DFT results

- Rh<sub>2</sub>Ir<sub>7</sub>C (#160): DFT (r2SCAN) formation energy 0.1 eV/atom
- Na<sub>2</sub>BeGeO<sub>4</sub> (#82): DFT (r2SCAN) electronic permittivity 2.76, lowest optical vibration 134 cm⁻¹, highest vibration at Γ, with the longitudinal shift 891 cm⁻¹, polar coupling factor 1/ε∞ − 1/ε0 0.230
- Be<sub>2</sub>Zn<sub>2</sub>P<sub>3</sub> (#119): DFT (PBEsol) phonon-limited resistivity at 300 K along the best direction 39.75 μΩ cm, ratio of the highest to the lowest resistivity by direction 2.09, phonon-limited resistivity at 77 K by Ziman's formula 9.23 μΩ cm, rise of the phonon-limited resistivity with temperature at 300 K 0.37 % per K, Drude lifetime of the electrons at 300 K 8.8 fs, plasma energy in PBEsol 3.40 eV
- Na<sub>2</sub>Ra (#194): DFT (r2SCAN) formation energy 0.0 eV/atom
- ordered Ta<sub>3</sub>In<sub>0.5</sub>Ga<sub>0.5</sub> (#200): DFT (r2SCAN) volume 18 Å³/atom
- pyrite-type zinc diselenide (#205): DFT (r2SCAN) Fröhlich coupling α of the electrons 0.84, binding of the electrons' large polaron 18.1 meV, Fröhlich coupling α of the holes 0.97, binding of the holes' large polaron 21.0 meV, mean energy of the longitudinal polar phonons 21 meV, electronic permittivity behind the polarons 10.26
- CsSrI3 (Pm-3m): DFT (r2SCAN) net magnetic moment 0.0 μB/atom
- YAgCr<sub>2</sub>O<sub>8</sub> (#82): DFT (r2SCAN) static permittivity behind the polarons 14.6
- β-bismuth(I) iodide: r2SCAN+rVV10 volume 40 Å³/atom; vs experimental value: volume 39.78 Å³/atom (diffraction)
- Rh2Sn (Pnma): DFT (r2SCAN) (remark: the magnetic order is undecided) largest atomic moment 0.21 μB, magnetisation 0.08 T, size of the spin polarisation at Fermi level 25 %, lead of parallel spins over the best other order 4 meV per magnetic atom
- Mg<sub>2</sub>NbN<sub>3</sub> (#2): DFT (r2SCAN) (remark: without LO-TO splitting) highest zone-center phonon frequency 728 cm-1
- RbTlI<sub>3</sub>Br (#107): DFT (r2SCAN) static dielectric constant 14
- Zn<sub>4</sub>AlPS<sub>4</sub> (#44): hybrid DFT (HSE06) computed band gap 3.2 eV
- AsTeI (P21/m): r2SCAN+D4 volume 33 Å³/atom
- Ge2SeS (Pmc21): DFT (r2SCAN) formation energy -0.2 eV/atom
- Mo<sub>2</sub>NH (#166): anisotropic Eliashberg theory in PBEsol superconducting temperature by anisotropic Eliashberg theory 10.7 K
- mercury thioindate thiospinel: r2SCAN+rVV10 density 5.74 g/cm³, energy above competing phases -32 meV/atom, cohesive energy 3.27 eV/atom; vs experimental value: density 5.79 g/cm³ (spinel)
- CaMg<sub>5</sub>TlF (#129): r2SCAN+rVV10 density 3.70 g/cm³, energy above competing phases 23 meV/atom, cohesive energy 2.69 eV/atom, states at Fermi level 0.24 per eV per atom
- TeSe (#154): r2SCAN+D4 net magnetic moment 0.0 μB/atom
- Ba<sub>2</sub>Bi<sub>3</sub> (#71): r2SCAN+rVV10 volume 38 Å³/atom; vs experimental value: volume 38.43 Å³/atom (293 K, diffraction)
- ScIr<sub>2</sub>Al (#225): DFT (PBEsol) phonon-limited resistivity at 300 K 7 μΩ cm
- LiTi<sub>3</sub>Al<sub>4</sub> (#123): DFT (PBEsol) volume 16 Å³/atom
- BaHgCl2F (No. 139): r2SCAN+rVV10 volume 24 Å³/atom
- platinous iodide (#12), temperature: 300, carriers: electrons, doping: 19: DFT (r2SCAN) electrons' deformation potential 1.0 eV, electronic permittivity, as AMSET was given it 6.4
- PrYCl<sub>6</sub> (#174): DFT (r2SCAN) formation energy -2.6 eV/atom
- Ta<sub>2</sub>Nb (#139): DFT (r2SCAN) volume 18 Å³/atom
- HgAsO<sub>3</sub> (#162): r2SCAN+D4 static dielectric constant 11
- KNbO2F (P4/mmm): r2SCAN+rVV10 formation energy -2.8 eV/atom
- beta-antimony dioxide: hybrid DFT (HSE06) computed band gap 3.5 eV; vs experimental value: SbO2 (Pna21): band gap 3.26 eV (powder, UV-vis absorption at room temperature)
- RbLiSnO2 (C2/m): rev-vdW-DF2 formation energy -1.6 eV/atom
- Sc<sub>3</sub>Hf<sub>2</sub>Se<sub>6</sub> (#12): r2SCAN+rVV10, from the optical spectrum plasma energy of the free electrons 3.24 eV
- Pt<sub>2</sub>Ge (#139): DFT (r2SCAN) density 15.42 g/cm³, energy above competing phases -33 meV/atom, cohesive energy 5.51 eV/atom, states at Fermi level 0.25 per eV per atom